Simulation summary

compound; space group; case; measured; theory; remark; result
LaCoSi2; Cmcm, orthorhombic; -; -; hybrid DFT (HSE06); doubtful; E_form -0.7 eV/atom
CaTi2Pt3; P4/mmm, tetragonal; -; -; DFT (PBEsol); without LO-TO splitting; highest-frequency Γ mode without LO–TO splitting 252 cm-1
K2NaCaF6; Fm-3m, cubic; at 6 GPa; -; hybrid DFT (HSE06); -; calculated band-gap energy 0.0 eV
Ba3SnS4; Pmm2, orthorhombic; at 8 GPa; -; DFT (PBEsol); -; volume 25 Å3/atom
TaVGa; Imma; +1% biaxial strain in the (100) plane; -; r2SCAN-L; -; density of states N(E) averaged over approximately EF ± 0.2 eV 0.733 states/eV per atom
ZnPdNiIn; F-43m, cubic; -; -; SevenNet-l3i5 (machine-learned potential); without LO-TO splitting; highest-frequency Γ mode without LO–TO splitting 178 cm-1
TiIr2Cu; P4/mmm; -; -; DFT (r2SCAN); -; "density of states N(E) averaged over approximately EF ± 0.2 eV 0.832 states/eV per atom; average vF 2.971 10⁵ m/s; orientationally averaged unscreened plasma frequency 4.494 eV; in-plane Drude plasma frequency 4.950 eV; intraband plasma frequency ωp (E ∥ c) 3.402 eV; product of resistivity and electron mean free path, averaged over directions 9.400 10⁻¹⁶ Ω m²"
Ag2PbS3; Cmc21; on the lattice of Ag2GeS3; -; DFT (PBEsol); without LO-TO splitting; highest-frequency Γ mode without LO–TO splitting 204 cm-1
Al2AgCu5; P4/mmm; -; -; hybrid DFT (HSE06); -; density of states N(E) averaged over approximately EF ± 0.2 eV 0.235 states/eV per atom
barium thioaluminate; I422, tetragonal; -; -; PET-MAD-S 1.6 (machine-learned potential); without LO-TO splitting; highest-frequency Γ mode without LO–TO splitting 519 cm-1
Mg3Ir2PdIn3; P-62m, hexagonal; -; -; hybrid DFT (HSE06); -; volume 18 Å3/atom
InGa4P2As3; R3m, rhombohedral; -; -; r2SCANh; -; volume 23 Å3/atom
PtSi; Cmcm; -; -; DFT (PBEsol); -; "EPC constant λ 0.210; average distance an electron travels between collisions at 300 K 17.90 nm"
CaMg2S3; Immm, orthorhombic; -; -; hybrid DFT (HSE06); -; calculated lowest direct bandgap 4.165 eV
RbKTl2Au4Te4; C2/m, monoclinic; -; -; DFT (PBEsol); -; calculated band-gap energy 0.0 eV
NaMgCuSe2; P2/c, monoclinic; -; -; DD-r2SCANH; -; calculated band-gap energy 3.8 eV
B1 hafnium nitride; -; [110]–[001] shear strain: +3.6%; unstrained HfN (rock-salt, Fm-3m): resistivity 33 μΩ cm (bulk, approximate); DFT (r2SCAN); -; bulk resistivity at room temperature 16 μΩ cm
In2GaAlAsSb3; Cm; -; -; DFT (r2SCAN); -; "crystal density 5.255 g/cc; mean NN distance 2.614 angstrom; a-axis length 14.55 angstrom; b 4.414 angstrom; unit-cell parameter c 7.655 angstrom; ∠(a, c) of the conventional cell 99.74 degrees"
TiRh4Al3; P4/mmm, tetragonal; -; -; DFT (PBEsol); without LO-TO splitting; highest-frequency Γ mode without LO–TO splitting 374 cm-1
Cs2TiCl4Br2; C2/m; -; -; DD-RSH-CAM+SOC; -; calculated lowest direct bandgap 4.853 eV
KAg2PO3S; Cm, monoclinic; using the KNa2PO3S cell parameters; -; hybrid DFT (HSE06); -; calculated lowest direct bandgap 3.590 eV
RbGaGeBrCl5; P1, triclinic; -; -; DFT (PBEsol); -; average electron effective mass 0.98 m_e
L12 Ni3Ge; -; biaxially strained by -4.5% in the (111) plane; -; DFT (PBEsol); -; frequency of the lowest Γ-point optical mode (negative values denote imaginary frequencies) 156.5 cm-1
BC8 silicon; -; biaxially strained by -0.5% in the (111) plane; -; DFT (PBEsol); -; "E_strain 0.532 meV per atom; mean in-plane stress (negative in compression) -0.967 GPa"
YGaF6; Fm-3m, cubic; biaxially strained by -1% in the (001) plane; -; DFT (r2SCAN); -; volume 16 Å3/atom
Y2CuZnAs2O2; P-4m2; +0.8% biaxial strain in the (110) plane; -; MACE-MPA-0 (machine-learned potential); without LO-TO splitting; highest-frequency Γ mode without LO–TO splitting 474 cm-1
Pt3Rh; P-6m2, hexagonal; -; -; DFT (PBEsol); -; volume 15 Å3/atom
FeNiP; P-62m; +3.6% shear strain between [11-20] and [0001]; -; DFT (LDA); -; "density of states N(E) averaged over approximately EF ± 0.2 eV 0.719 states/eV per atom; spin polarization P close to the Fermi level -66.22 %; max. atomic spin moment ms 1.296 Bohr magnetons"
gold; -; ε_[001] = -1.5%, uniaxial; unstrained Au (Fm-3m): volume 16.96 Å³/atom (diffraction); PET-MAD-S 1.6 (machine-learned potential); -; volume 18 Å3/atom
ScPtGa; P-62m, hexagonal; -; -; PET-MAD-S 1.6 (machine-learned potential); -; E_form -1.2 eV/atom
CaScZn4; F-43m, cubic; -; -; PET-OMat-S (machine-learned potential); -; "modulus of rigidity (Hill average) 28.98 GPa; VRH-averaged elastic modulus E 75.00 GPa; elastic modulus C11 91.53 GPa; elastic modulus C12 45.16 GPa; elastic modulus C44 33.65 GPa; polycrystalline Poisson's ratio ν (Hill average) 0.294"
ZnSc2ZrN4; I-4, tetragonal; -; -; PET-MAD-S 1.6 (machine-learned potential); -; volume 14 Å3/atom